Simulation summary

With PBEsol, we obtain for K2PtC2 in P-3m1 a lattice constant a of 5.081 Å, a lattice constant c of 5.182 Å, a density of 4.261 g/cm³, a mean distance to the nearest neighbour of 2.093 Å, a shortest distance from Pt to its first shell of neighbours of 1.953 Å and a longest distance from Pt to its first shell of neighbours of 1.953 Å. In experiments on it, a = 5.123 Å (298 K, neutron powder diffraction).